| formula | space group | system | lab value | method | remark | volume [Å³/atom] |
|---|---|---|---|---|---|---|
| CuSiSb₂ | P4/mmm | - | - | DFT (PBEsol) | - | 19.5 |
| La₃ScC | Pm-3m | - | - | PET-MAD-S 1.6 (machine-learned potential) | - | 29.4 |
| ordered In₀.₈Ga₀.₂Sb₀.₄As₀.₆ | R3m | - | - | PET-MAD-S 1.6 (machine-learned potential) | - | 29.9 |
| Mg₅HgSe₂Te₄ | P3m1 | - | - | PET-MAD-S 1.6 (machine-learned potential) | - | 31.5 |
| Ga3AlP4 | Amm2 | -2% biaxial strain in the (001) plane | - | DFT (PBE) | - | 20.4 |
| wurtzite CdO | - | +2% biaxial strain in the (11-20) plane | unstrained CdO (Fm-3m): volume = 12.94 Å³/atom (diffraction) | DFT (PBEsol) | - | 16.5 |
| ordered W₀.₅Mo₀.₅O₃ | Pmm2 | - | - | SevenNet-l3i5 (machine-learned potential) | - | 14.6 |
| Ge3SSeTe | P3m1 | - | - | DFT-LDA | - | 22.0 |
| wurtzite InN | P63mc | - | volume = 15.39 Å³/atom (diffraction) | DFT (PBEsol) | - | 15.4 |
| ordered Ta₀.₅Nb₀.₅N | Pmm2 | +1% biaxial strain in the (001) plane | - | DFT (PBE) | - | 11.1 |
| ordered In₀.₅Ga₀.₅Se | P-6m2 | - | - | PBE+D3(BJ) | - | 26.9 |
| ordered Cd₀.₅Hg₀.₅S | P3m1 | - | - | DFT (PBE) | - | 26.6 |
| Cu₆AlBi | Pmm2 | - | - | PET-OMat-S (machine-learned potential) | - | 14.4 |
| RbYCr₂O₆ | P4/mmm | -3.6% uniaxial strain along [100] | - | DFT (PBE) | - | 11.1 |
| ScNbMnCo | P4mm | - | - | DFT-LDA | - | 13.9 |
| PbFCl-type CaHBr | - | - | volume = 19.62 Å³/atom (diffraction) | PBE+D3(BJ) | - | 19.0 |
| B2NAs | R3m | - | - | SevenNet-0 (machine-learned potential) | doubtful: it relaxed to a cell whose proportions differ from the given one's by over 8% | 9.3 |
| scheelite-type LuVO4 | I41/a | - | LuVO4 (I41/amd): volume = 12.80 Å³/atom (298 K, diffraction) | PET-MAD-S 1.6 (machine-learned potential) | - | 11.3 |
| LuTaN₂F₂ | P-4m2 | - | - | DFT (PBE) | - | 12.1 |
| BaCu₂As₂ | I4/mmm | - | - | r2SCAN meta-GGA | - | 20.8 |
| Mo | Im-3m | - | volume = 15.59 Å³/atom (diffraction) | DFT-LDA | - | 15.1 |
| SnGeSi | Cm | -0.8% biaxial strain in the (001) plane | - | MACE-MPA-0 (machine-learned potential) | - | 25.6 |
| Ga₃AsSb₂ | I-4m2 | - | - | DFT (PBE) | - | 27.9 |
| Ni3Cu3Sn2 | R-3m | at 10 GPa | - | DFT (PBE) | - | 12.9 |
| VSe₂ | P-3m1 | - | - | PBE+D3(BJ) | not the ground state | 18.8 |
| Be₂YNbSi₂ | P-3m1 | -2% biaxial strain in the (0001) plane | - | MACE-MPA-0 (machine-learned potential) | - | 14.5 |
| ordered Sr₀.₅Ca₀.₅CO₃ | Pmc2₁ | +2.25% biaxial strain in the (001) plane | unstrained Sr0.5Ca0.5CO3 (Pmc21): volume = 12.24 Å³/atom (diffraction) | CHGNet 0.3.0 (machine-learned potential) | - | 13.1 |
| ordered Ge₀.₇₅Sn₀.₂₅ | P-4m2 | - | - | DFT (PBEsol) | - | 25.7 |
| tetragonal GeO₂ | - | +0.75% uniaxial strain along [110] | unstrained GeO2 (P42/mnm): volume = 9.26 Å³/atom (diffraction) | PET-OMat-S (machine-learned potential) | - | 9.8 |
| ordered Cd₀.₄Zn₀.₆S₀.₈Se₀.₂ | R3m | -3.6% biaxial strain in the (0001) plane | - | Stillinger-Weber (force field) | - | 21.2 |
| chalcopyrite ZnGeP₂ | - | - | volume = 20.05 Å³/atom (diffraction) | r2SCAN meta-GGA | - | 19.9 |
| t-Se | - | - | volume = 27.26 Å³/atom (diffraction) | PBE+D3 | - | 25.9 |